DFT results

cadmium zinc beryllium sulfide Cd3ZnBe2S6 (I-42d); r2SCAN+rVV10; mean atomic volume: 19.9 Å³ per atom
nickel indium telluride Ni5InTe2 (I4/mmm); DFT-r2SCAN (remark: the magnetic order is undecided); largest atom-resolved magnetic moment: 0.24 Bohr magnetons; saturation magnetic polarisation J_s: 0.00 T; Fermi-level spin polarization magnitude: 0.00 %; FM stabilisation energy against the most favourable competing order: -1 meV per magnetic atom
cadmium chloride CdCl2 (R-3m); r2SCAN0; mean atomic volume: 26.2 Å³ per atom; vs observed: volume 24.94 Å³/atom (diffraction)
sodium hafnium nitride Na2Hf6N7 (R-3m), (0001) surface plane; r2SCAN+rVV10; E_surf: 0.54 J/m^2